Calculated properties

* La₂MnPtO₆ (lanthanum manganese platinum oxide) (P2₁/c, #14): r²SCAN magnetization M 0.0 μB per atom
* intermetallic FeNi₂ (Cmmm, #65): PBE V/N 11 Å³/atom
* 6H-SiC: PBEsol relative energy vs. the R3m polymorph -0.27 meV atom⁻¹
* W₃S₄Se₂, freestanding sheet, -1.5% uniaxial strain along a shortest lattice vector: GFN1-xTB (tight binding) theoretical band gap 2.2 eV
* intermetallic MnCo₇ (P4/mmm, #123): MEAM (force field) V/N 11 Å³/atom
* Ag₂GaAlTe₄ (silver gallium aluminum telluride) (I4̄, #82): LDA V/N 29 Å³/atom
* TaS₂ (tantalum sulfide), freestanding sheet: PBE (remark: doubtful) DOS near EF (about ±0.2 eV) 0.486 states/eV per atom
* α-quartz GeO₂, +0.75% uniaxial strain along [1-100]: WC V/N 13 Å³/atom [experiment: unstrained GeO2 (P3221): volume 13.53 Å³/atom (diffraction)]
* ordered Al₀.₂Sc₀.₈N (R3̄m, #166), +1% biaxial strain in the (0001) plane: r²SCAN (0001) out-of-plane strain -0.385 %
* Cs₄ZnCl₆ (cesium zinc chloride) (Im3̄m, #229), +3% uniaxial strain along [001]: PW91 theoretical direct band gap 4.109 eV
* AuCu5Sn6 (C2/m), -3% biaxial strain in the (010) plane: BLYP DOS near EF (about ±0.4 eV) 0.381 states/eV per atom
* ordered GeS₀.₇₅Se₁.₂₅ (C2, #5): optB88-vdW V/N 26 Å³/atom
* Cu₃Se₂ (copper selenide) (P4mm, #99): PBE DOS near EF (about ±0.2 eV) 0.487 states/eV per atom
* β-Sn (I41/amd): GFN1-xTB (tight binding) ΔE vs. the cubic diamond phase -642.4 meV atom⁻¹
* β-K₂CO₃: r²SCAN relative energy vs. the P63/mmc polymorph -12.75 meV atom⁻¹
* GaAs (gallium arsenide) (P6₃/mmc, #194): PBE DOS near EF (about ±0.2 eV) 0.417 states/eV per atom, ⟨vF⟩ 8.868 10⁵ m/s